Mg2LaCu2 (space group No. 139) by r2SCAN -> formation energy from the elements -0.13 eV per atom
InAl2GaAs2Sb2 (space group No. 6), +1.5% isotropic strain within the (010) plane by HSE06 -> V/N 27.9 Å³/atom
Ta3ZrW2 (space group No. 123) by HSE06 -> V/N 18.0 Å³/atom
BiSeCl (bismuth selenochloride) (space group No. 186) by DD-RSH-CAM -> calculated lowest direct bandgap 2.335 eV
RhAsSe (space group P213), -0.75% biaxial strain in the (111) plane by r2SCAN -> lowest ω_opt(Γ) (< 0 if imaginary) 129.4 cm-1, average ε_∞ 18.58, n_∞ (orientational average) 4.311
chalcopyrite magnesium silicon nitride, +1% isotropic strain within the (001) plane by LDA -> calculated bandgap energy 3.41 eV; vs experimental value: unstrained MgSiN2 (wurtzite-type superstructure, orthorhombic, Pna21): band gap 5.6 eV (powder, X-ray absorption and emission spectroscopy)
C49-titanium disilicide by MS0 -> V/N 14.2 Å³/atom; vs experimental value: TiSi2 (Fddd): volume 14.14 Å³/atom (diffraction)
TiNbSn2As2 (space group No. 99) by SevenNet-0 (machine-learned potential) -> elastic stiffness constant C44 20.60 GPa, Poisson's ratio (Hill) 0.355, aggregate compressional wave velocity V_P 4.646 km s⁻¹, transverse elastic wave velocity in the polycrystal 2.204 km s⁻¹, θ_D^el 273.4 K
Al5InAs6 (space group No. 162) by r2SCAN -> lattice parameter a 6.588 Å, c-axis lattice parameter 6.067 Å, density 5.092 g/cm3, mean nearest-neighbour (NN) spacing 2.639 Å, minimum first-shell distance around Al 2.609 Å, maximum first-shell bond length around aluminum 2.701 Å
2H-molybdenum ditelluride, shear strain of +1.2% between the [11-20] and [0001] directions by rVV10 (remark: without LO-TO splitting) -> maximum zone-center phonon frequency (no LO-TO splitting) 273 cm-1; vs experimental value: unstrained MoTe2 (P63/mmc): highest zone-centre phonon 290 cm⁻¹ (micro-Raman)
AlB3NAs3 (space group No. 6) by r2SCAN -> formation energy from the elements 0.21 eV per atom
CaSn2Se3 (space group No. 164) by PBEsol -> bulk modulus B 54 GPa